According to PET-MAD-S 1.6 (machine-learned potential), beryllium oxide [P4₂/mnm] (remark: without LO-TO splitting) has a highest zone-center phonon frequency of 995 cm-1. Experiment gives BeO (bromellite, P63mc) a highest zone-centre phonon of 1097 cm⁻¹ (Raman).
At the DFT-PBEsol level, WPd2 [Immm] (+3% biaxial strain in the (001) plane) (remark: without LO-TO splitting) shows a highest zone-center phonon frequency of 230 cm-1.
At the DFT (LDA) level, lead diselenide [I4/mcm] (ε_biax = +0.75% in the (001) plane) (remark: without LO-TO splitting) shows a highest zone-center phonon frequency of 258 cm-1.
At the PET-OMat-S (machine-learned potential) level, AlIn₂PSb₂ [Cm] (1 GPa) (remark: without LO-TO splitting) shows a highest zone-center phonon frequency of 403 cm-1.
According to CHGNet 0.3.0 (machine-learned potential), NbPt3 [Pm-3m] (remark: without LO-TO splitting) has a highest zone-center phonon frequency of 113 cm-1.
At the DFT-r2SCAN level, Mg2As2O7 [C2/m] (at 15 GPa) (remark: without LO-TO splitting) shows a highest zone-center phonon frequency of 1100 cm-1. As measured, Mg2As2O7 (C2/m) at ambient pressure has a highest zone-centre phonon of 1006 cm⁻¹ (powder, highest infrared absorption maximum).
At the DFT-HSE06 level, cubic double perovskite MnSr₂TeO₆ (remark: not the ground state; without LO-TO splitting) shows a highest zone-center phonon frequency of 774 cm-1.
According to DFT-PBEsol, thallium tungstate [I-42m] (remark: without LO-TO splitting) has a highest zone-center phonon frequency of 907 cm-1.